Computed values

When SnPtZr (F-43m) is calculated with HSEsol, the calculated least direct gap is 2.18 eV, the calculated band gap with spin-orbit coupling is 1.21 eV, the density is 10.70 g/cm³ and the energy above competing phases is -264 meV/atom.
We ran HSE06 on ZnGeAsP (I2_12_12_1) and found that its calculated least direct gap is 1.63 eV, its calculated band gap with spin-orbit coupling is 1.58 eV, its density is 4.73 g/cm³ and its energy above competing phases is 7 meV/atom.
We ran r²SCAN+rVV10 on 3R-molybdenum ditelluride and found that its calculated least direct gap is 1.15 eV. Experiment gives MoTe2 (P63/mmc) a smallest direct gap of 1.03 eV (room-temperature photoluminescence).
When Ti3AlRbO8 (Cm) is calculated with HSE06, the calculated least direct gap is 4.29 eV.
We ran r²SCANh on Be2MgAs2 (P-3m1) and found that its calculated least direct gap is 3.37 eV, its calculated band gap with spin-orbit coupling is 1.17 eV, its density is 4.03 g/cm³ and its energy above competing phases is -58 meV/atom.
When V3CaO8 (P2_1/m) is calculated with r²SCANh, the calculated least direct gap is 0.67 eV, the density is 3.56 g/cm³ and the energy above competing phases is 28 meV/atom.
We ran HSE06 on Ba2Ca2Sb2O (I4/mmm) and found that its calculated least direct gap is 0.98 eV, its density is 4.79 g/cm³ and its energy above competing phases is -45 meV/atom.
We ran HSE06 on WBi6O12 (R-3) and found that its calculated least direct gap is 3.67 eV.